ZrN in No. 225, held under 2 GPa of isotropic tension | RPBE | lattice constant a 4.632 Å [experiment: ZrN (cubic, Fm-3m) at ambient pressure: a = 4.574 Å]
polar orthorhombic (Pca21) Hf0.75Zr0.25O2 with Ba on 6.25% of the cation sites and compensating vacancies on 3.12% of the O sites, stress-free, one quasi-random Hf23Zr7Ba2O62 cell | r2SCAN+rVV10 (remark: not checked against measurements) | lattice constant a 5.288 Å | lattice constant b 5.023 Å | lattice constant c 5.111 Å
planar-constrained hexagonal h-ZnS with 25% of the cations replaced by Cd, fully relaxed Zn36Cd12S48 supercell, one special quasi-random structure | r2SCAN+rVV10 (remark: not checked against measurements) | lattice constant a 4.045 Å | lattice constant c 5.805 Å
Li+Hf co-substituted AlN in the zinc blende structure (cation site fractions: Li 4.17%, Hf 8.33%), fully relaxed Al42Hf4Li2N48 supercell, one special quasi-random structure | DFT (r2SCAN) (remark: not checked against measurements) | lattice constant a 4.428 Å
layered hexagonal GaN co-doped with 25 cat% Be and 25 cat% Zr, held flat, fully relaxed Ga24Be12Zr12N48 supercell, one special quasi-random structure | DFT-PBEsol (remark: not checked against measurements) | lattice constant a 3.321 Å | lattice constant c 4.706 Å
Mo2C in No. 60, ζ-Fe2N-type structure (axis setting a < c < b) | DFT-PBEsol | lattice constant a 4.707 Å | lattice constant b 6.009 Å | lattice constant c 5.179 Å [experiment: a = 4.737, b = 6.032, c = 5.202 Å (powder XRD, on the paper's own axes)]
rock salt GaN with Be on 12.5% of the cation sites and Hf on 12.5% of the cation sites, stress-free, one quasi-random Ga36Be6Hf6N48 cell | DFT (r2SCAN) (remark: not checked against measurements) | lattice constant a 4.278 Å
GdScO3 perovskite, (110) epilayer, -2% equibiaxial strain, Pnma, pseudocubic axes chosen so that a ≤ b | r2SCAN+rVV10 (remark: not checked against measurements) | lattice constant a 3.974 Å | lattice constant b 3.974 Å | lattice constant c 3.870 Å | volume per formula unit 61.03 Å³ | mean bond angle at the anions that join octahedra 141.1 degrees | largest deviation of a cell angle from 90° 2.9 degrees
layered hexagonal (held flat) AlN with O on 6.25% of the anion sites and compensating vacancies on 2.08% of the cation sites, clamped to the wurtzite phase's (0001) plane at +2% biaxial strain, Al47N45O3 cell | DFT-PBEsol (remark: not checked against measurements) | lattice constant a 3.176 Å | lattice constant c 4.288 Å
layered hexagonal AlN co-doped with 37.5 cat% Mg and 12.5 cat% W, held flat, fully relaxed Al24Mg18W6N48 supercell, one special quasi-random structure | DFT (LDA) (remark: not checked against measurements) | lattice constant a 3.400 Å | lattice constant c 4.228 Å
layered hexagonal GaN co-doped with 16.7 cat% Ca and 16.7 cat% Hf, held flat, 0% biaxial strain relative to the wurtzite phase's (0001) plane, one Ga32Ca8Hf8N48 SQS cell | DFT (LDA) (remark: not checked against measurements) | lattice constant a 3.318 Å | lattice constant c 4.929 Å
polar o-ZrO2 co-doped with cation-site Al (6.25%) and anion-site H (3.12%), fully relaxed Zr30Al2O62H2 supercell, one special quasi-random structure | DFT (LDA) (remark: not checked against measurements) | lattice constant a 5.207 Å | lattice constant b 4.990 Å | lattice constant c 4.993 Å
Zn+W co-substituted GaN in the zinc blende structure (cation site fractions: Zn 37.5%, W 12.5%), fully relaxed Ga24Zn18W6N48 supercell, one special quasi-random structure | r2SCAN+rVV10 (remark: not checked against measurements) | lattice constant a 4.565 Å